[HSE06 hybrid DFT] VNiGa (space group P-6m2), (11-20) surface, 8.1 Å film: DOS within ~0.2 eV of EF = 0.696 states/eV per atom
[r2SCAN meta-GGA] Si2CGe (space group Cmm2), neutral carbon vacancy (site 2 of 2), 32-atom cell: DOS within ~0.4 eV of EF = 0.085 states/eV per atom
[HSE06 hybrid DFT] MoCo2 (space group Cmcm), (001) surface, 4.1 Å film (remark: doubtful): electron work function = 4.70 eV
[optB86b-vdW] Hf3Rh2NiGa3 (space group P31m): DOS within ~0.4 eV of EF = 0.503 states/eV per atom
[SevenNet-l3i5 (machine-learned potential)] MgCdSi2P4 (space group I-4), gallium on the cadmium site, 1 in 4: substitutional energy = 0.01 eV
[DFT (PBEsol)] YScInN3 (space group P4/nmm), (100) surface, 6.6 Å film: E_surf = 1.98 J/m^2
[r2SCAN meta-GGA] Cu6HfZr2As6 (space group P-31m): volume per atom = 17.1 Å³ per atom
[TASK] B2 CoAl (space group Pm-3m), As substituting for Al, 25% As: DOS within ~0.4 eV of EF = 0.278 states/eV per atom, spin polarisation of the electronic states near the Fermi level = 40.97 %, total spin moment per cell = 2.543 μB, largest local magnetic moment (spin contribution) = 0.725 μB
[r2SCAN+D3(BJ)] Hf2TaSe6 (space group C2/m), 2D form, 2 layers: average nearest-neighbor distance ⟨dNN⟩ = 2.625 angstrom, thickness d from the bottommost to the topmost atom = 9.576 angstrom, average spacing between adjacent layers = 6.374 angstrom
[DFT (PBEsol)] CoGa4Al (space group I4/mcm), neutral aluminum on the cobalt site, 24-atom cell, from the pure elements: defect formation energy = 1.96 eV
[r2SCAN+SOC] AlB2-type HfB2 (space group P6/mmm), (10-11) surface, 6.4 Å film: DOS within ~0.2 eV of EF = 0.265 states/eV per atom
[PET-OMat-S (machine-learned potential)] Hf2TaW3Sn2 (space group Cm): aggregate shear-wave velocity VS = 1.982 km/s, θD^el = 247.3 K
[Hartree-Fock] BaSr2Mg2As4 (space group C2/m) (remark: doubtful: it includes the strain energy of another functional's geometry): enthalpy of mixing ΔH_mix from the C2/m end members Ba3Mg2As4 and Sr3Mg2As4 = 44.34 meV per atom
[PET-OMat-S (machine-learned potential)] MnB4 (space group Pnnm), (010) surface, 16.0 Å film: E_surf = 3.71 J/m^2
[PBEsol+SOC] LaVO4 (space group P2_1/c), phosphorus on the oxygen site (site 2 of 4), 1 in 16: total spin moment per cell = 0.992 μB, largest local magnetic moment (spin contribution) = 0.562 μB, largest single-atom μ_orb (magnitude) = 0.008 μB
[r2SCAN meta-GGA] melilite-type Ca2CoSi2O7, yttrium on the calcium site, 1 in 8: total spin moment per cell = 11 μB, largest local magnetic moment (spin contribution) = 2.378 μB
[RS-DDH] chalcopyrite ZnSiAs2, manganese on the zinc site, 1 in 10: computed width of the largest electronic gap close to EF = 1.526 eV, computed energy of the lowest unoccupied state relative to the highest occupied state = 1.526 eV, total spin moment per cell = 5 μB, largest local magnetic moment (spin contribution) = 4.377 μB; vs experimental value: undoped ZnSiAs2 (I-42d): band gap = 1.7 eV
[DFT (PBEsol)] Hg3CdTe4 (space group Pc): E_f = -0.20 eV per atom
[r2SCAN0] SnBi4S7 (space group P-3m1), arsenic on the sulfur site (site 2 of 4), 1 in 21: computed width of the largest electronic gap close to EF = 1.017 eV, computed energy of the lowest unoccupied state relative to the highest occupied state = 1.017 eV, total spin moment per cell = 1 μB, largest local magnetic moment (spin contribution) = 0.212 μB
[PBEsol+DMFT] VMn3Te8 (space group R-3m): computed electronic band gap = 0.00 eV
[rVV10] ZrSnS2Se2 (space group Pmn2_1), 2D form, 1 layer: CBM depth below vacuum = 6.10 eV
[PBEsol0+SOC] RbTlIn2I2Cl2 (space group P2/m): θD^el = 114.2 K
[HSE06 hybrid DFT] chalcopyrite ZnSnP2 (space group I-42d), silicon on the tin site, 1 in 8: computed width of the largest electronic gap close to EF = 1.931 eV, computed energy of the lowest unoccupied state relative to the highest occupied state = 1.931 eV; vs experimental value: ZnSnP2 (chalcopyrite, I-42d): band gap = 1.45 eV (300 K, direct, undoped)
[r2SCAN+SOC] Pt2CuGa (space group P4/mmm), neutral copper on the platinum site, 32-atom cell: DOS within ~0.4 eV of EF = 0.220 states/eV per atom
[TASK] AuCuF6 (space group P2_1/c), (010) surface, 5.5 Å film: ionization potential (IP) = 9.15 eV
[r2SCAN meta-GGA] BaCuAs (space group P2_13), neutral copper vacancy, 24-atom cell, from the pure elements: defect formation energy = 0.62 eV
[r2SCAN meta-GGA] wurtzite-stannite Cu2HgSiS4, selenium on the mercury site, 1 in 4: substitutional energy = 2.14 eV
[DFT-LDA] CuC4N2H4Cl2, 2D form: ionization potential (IP) = 5.58 eV
[r2SCAN meta-GGA] In3Ga4As7 (space group R3), neutral arsenic on the indium site, 28-atom cell, from the pure elements: defect formation energy = 2.12 eV
[DFT (PBEsol)] La2Ni3Si2, (001) surface slab, about 12 Å thick (on the ordered crystal's own axes), with Pd for the outermost Ni: average nearest-neighbor distance ⟨dNN⟩ = 2.536 angstrom, thickness d from the bottommost to the topmost atom = 10.96 angstrom, minimum distance d_min from a substitution site to any atom in the rest of the slab = 2.383 angstrom
[GFN1-xTB (tight binding)] In6P4SbAs (space group C222): volume per atom = 27.9 Å³ per atom
[HSE06 hybrid DFT] Ga4PAs2Sb (space group Amm2), neutral arsenic on the phosphorus site, 32-atom cell, from the pure elements (remark: doubtful: it includes the strain energy of another functional's geometry): defect formation energy = -0.03 eV